[PET-OMat-S (machine-learned potential)] rhombohedral Ag2CeMg4Pt (R-3m): bulk modulus = 92 GPa
[r2SCAN] Heusler AlCrFe2: density of states within about 0.2 eV of the Fermi level = 1.175 states/eV per atom, mean Fermi velocity = 2.331 10⁵ m/s, spin polarisation near the Fermi level = -16.79 %, largest spin moment on one atom = 2.485 μB
[mBJ] monoclinic ordered In0.5Al1.5O3 (Cm): computed smallest direct gap = 5.120 eV
[TPSS] tetragonal BrClCr (P4/nmm): magnetic moment = 1.33 μB/atom
[r²SCAN+D3(BJ)] cubic CaF2: volume = 13.2 Å³/atom [observed: volume = 13.59 Å³/atom (diffraction)]
[r2SCAN] Hf3Ti3N4 (R32), at 16 GPa: density of states within about 0.2 eV of the Fermi level = 0.367 states/eV per atom
[PBEsol] tetragonal CuKN2Nb (P-4m2): density = 4.432 g/cm³, mean distance to the nearest neighbour = 2.215 Å, lattice constant a = 3.668 Å, lattice constant c = 6.226 Å, mean distance from the Nb site to its 4 nearest neighbours = 2.057 Å
[MACE-MPA-0 (machine-learned potential)] orthorhombic ordered MgCuSi0.5Ge0.5O4 (Imm2): volume = 10.3 Å³/atom
[PBEsol] MnSe (Cmc21), -1% uniaxial strain along [010]: longest distance from Se to its first shell of neighbours = 2.470 Å, mean transverse strain = 0.337 %
[rev-vdW-DF2] hexagonal MoNbSe4 (P-6m2): density = 6.594 g/cm³, mean distance to the nearest neighbour = 2.573 Å, lattice constant a = 3.376 Å, lattice constant c = 12.88 Å, mean distance from the Nb site to its 6 nearest neighbours = 2.593 Å
[PBE] tetragonal C5Nb2Zr3 (I4/mmm): formation energy = -0.80 eV/atom
[r²SCAN+SOC] hexagonal Pt2Si (P-62m), (0001) in-plane biaxial strain of -4.5%: density of states within about 0.2 eV of the Fermi level = 0.190 states/eV per atom, energy relative to the unstrained cell = 46.03 meV/atom, mean in-plane stress, positive in tension = -11.37 GPa